Simulation summary

AM05 run on AlB2-type ScB2 finished: shear modulus of a randomly oriented polycrystal = 206 GPa, isotropic Young's modulus = 461 GPa, Poisson coefficient ν in the isotropic approximation = 0.118, C11 = 519 GPa, C12 = 50.3 GPa, C13 = 74.1 GPa; vs expt.: Young's modulus 480 GPa (experiment quoted from Levchenko et al.)